First-principles data

Task: estimate the PET-OMAD-S+D3(BJ) (machine-learned potential) result for hexagonal In2SeS in P-6m2.
Answer: softest optical mode frequency at q = 0 (negative if unstable) 22.78 cm-1

Q: What does hybrid DFT (HSE06) give for tetragonal RhPdAs in P4/nmm?
A: The calculated band-gap energy is 0.0 eV.

Task: estimate the HISS result for trigonal Ru6PtNi2 in P-3m1.
Answer: V/N 13 Å³/atom

Q: What does DFT (r2SCAN) give for monoclinic HfTi2MoC2N2 in C2 (C2-ordered)?
A: The ΔEf is -1.2 eV per atom.

Q: What does PET-MAD-S 1.6+D3(BJ) (machine-learned potential) give for triclinic C8H7BrO2Ru in P-1?
A: The V/N is 12 Å³/atom.
Measurements on it find a volume of 12.71 Å³/atom (298 K, diffraction).

Task: estimate the evGW@r²SCAN result for perovskite CdTiO3 in Pnma.
Answer: calculated band-gap energy 4.0 eV
Experimentally, it has a band gap of 2.8 eV (powder, diffuse reflectance).

Q: What does DFT (r2SCAN) give for Zr3Ga4 in Immm?
A: The density is 7.030 g/cc, the nearest-neighbor distance averaged over all atoms is 2.589 Å, the lattice parameter along the a axis is 3.819 Å, the unit cell dimension b is 3.912 Å, the length of lattice vector c is 17.47 Å and the Ga-site bond distance averaged over the first neighbor shell is 2.415 Å.

Task: estimate the GAM result for HfSiO4 in I41/amd (-1% uniaxial strain along [001]).
Answer: hole conductivity effective mass (directional harmonic mean) 2.423 mₑ, strain energy Es 1.342 meV/atom and uniaxial stress (+ tensile, − compressive) -3.727 GPa

Task: estimate the DFT (PBEsol) result for tetragonal CuCdGe2As4 in I-4 (+1.2% equibiaxial strain in (001)).
Answer: V/N 23 Å³/atom

Task: estimate the DFT (PBEsol) result for rhombohedral ScAsO3 in R3m.
Answer: Debye temperature from elastic constants 387.8 K

Task: estimate the DFT (r2SCAN) result for K2Hf2O5 in C2/m (remark: doubtful).
Answer: hole conductivity effective mass (directional harmonic mean) 2.624 mₑ

Q: What does hybrid DFT (HSE06) give for Zr6RuRh in I4/mmm (-2.4% biaxial strain in the (001) plane)?
A: The calculated band-gap energy is 0.0 eV.

Q: What does SG4 give for tetragonal TaNb6 in I4/mmm (+0.8% equibiaxial strain in (001))?
A: The near-Fermi-level density of states (DOS, window half-width ≈ 0.2 eV) is 1.560 states/eV per atom.

Q: What does DFT (r2SCAN) give for monoclinic HfNbSi4C6 in Cm?
A: The V/N is 12 Å³/atom.

Q: What does HSE06+D3(BJ) give for monoclinic HfSn3TeS7 in Pm?
A: The calculated band-gap energy is 0.0 eV.

Task: estimate the BEEF-vdW result for hexagonal V4Ni3 in P6/mmm.
Answer: near-Fermi-level density of states (DOS, window half-width ≈ 0.2 eV) 1.123 states/eV per atom

Task: estimate the hybrid DFT (HSE06) result for orthorhombic In2SnTe in Pmn21 (remark: doubtful: it includes the strain energy of another functional's geometry).
Answer: ΔEf -0.2 eV per atom

Q: What does DFT (r2SCAN) give for Ag4InGa in Cmcm (-1.5% biaxial strain in the (100) plane)?
A: The V/N is 18 Å³/atom.

Task: estimate the DFT (PBEsol) result for rhombohedral Mg2HgZnSe4 in R3m.
Answer: CBM effective mass 0.08 mₑ

Q: What does DFT (PBEsol) give for orthorhombic Ta2PdPtGe2 in Pmc21?
A: The V/N is 16 Å³/atom.

Q: What does PET-OMAD-S (machine-learned potential) give for monoclinic Ag2ZnSiSSe3 in Cm (+2.4% biaxial strain parallel to (001), zero out-of-plane strain)?
A: The strain energy Es is 10.08 meV/atom and the average of the two in-plane principal stresses (tension taken as positive) is 2.829 GPa.

Q: What does optPBE-vdW give for Mg2SiSe4 in Fd-3m (remark: without LO-TO splitting)?
A: The highest-frequency Γ mode without LO–TO splitting is 368 cm-1.

Task: estimate the rev-vdW-DF2 result for monoclinic ZrTiTe4 in P2/m (+2.4% equibiaxial strain in (100)).
Answer: V/N 29 Å³/atom

Task: estimate the DFT (PBEsol) result for Pb2CdSnS4 in I4/mmm.
Answer: near-Fermi-level density of states (DOS, window half-width ≈ 0.4 eV) 0.077 states/eV per atom and energy relative to the ordered P4mm structure 0.131 meV/atom